Calculations on ordered Hg₀.₅Cd₀.₅S₀.₇₅Se₀.₂₅ (P3m1) with PBE yield an elastic constant C44 of 13.11 GPa, a Poisson's ratio (Hill average) of 0.358, a longitudinal speed of sound in a polycrystal of 3.394 km/s, a transverse speed of sound in a polycrystal of 1.594 km/s and an elastic Debye temperature of 177.0 K. With PET-OMAD-S+D3(BJ) (machine-learned potential), we obtain for Ga3AlAs4 (P3m1) a shear modulus (Hill average) of 36.13 GPa, a Young's modulus (Hill average) of 92.01 GPa, an elastic constant C11 of 120.3 GPa, an elastic constant C12 of 50.20 GPa, an elastic constant C13 of 29.93 GPa and an elastic constant C33 of 148.4 GPa. Calculations on AuGa2 (Fm-3m) with RPBE yield a volume of 20.7 Å³ per atom. Experiment gives AuGa2 (Fm-3m) a volume of 18.57 Å³/atom (diffraction). Calculations on TaRu₃ (R3̄m) with SCAN yield a density of states within about 0.4 eV of the Fermi level of 1.048 states/eV per atom. Calculations on VSiC₂ (Pm) (at the lattice parameters of HfSiC₂) with PBEsol yield a mean distance to the nearest neighbour of 1.957 Å and a mean distance from the V site to its first shell of neighbours of 2.254 Å. Calculations on ordered Si₀.₅Ge₀.₅ (I4̄m2) with r2SCAN yield an elastic Debye temperature of 474.9 K. With rev-vdW-DF2, we obtain for ZrWCB (R3m) (shear strain of +1.5% between the [0001] and [11̄00] directions) a density of states within about 0.2 eV of the Fermi level of 0.391 states/eV per atom, a mean Fermi velocity of 4.610 10⁵ m/s, an energy relative to the unstrained cell of 1.802 meV/atom and a shear stress of 3.210 GPa. Calculations on ordered Ge₀.₆₂₅Si₀.₃₇₅ (Pm) with GFN1-xTB (tight binding) yield a computed smallest direct gap of 0.344 eV. With PBEsol, we obtain for YInGa₂Al₂P₆ (Cm) (-2.4% isotropic strain within the (010) plane) a volume of 22.0 Å³ per atom. Calculations on SrLaCuO₄ (I4mm) (-3% isotropic strain within the (001) plane) with r2SCAN yield a volume of 12.8 Å³ per atom. Calculations on TiWNi3Al3 (R3m) with PBEsol yield a density of states within about 0.2 eV of the Fermi level of 0.469 states/eV per atom. Calculations on an atomically thin sheet of TiPt₂S₂Se₄ (uniaxial strain of +2% parallel to the shortest primitive vector) with PBEsol (remark: doubtful) yield an electron affinity of 4.95 eV.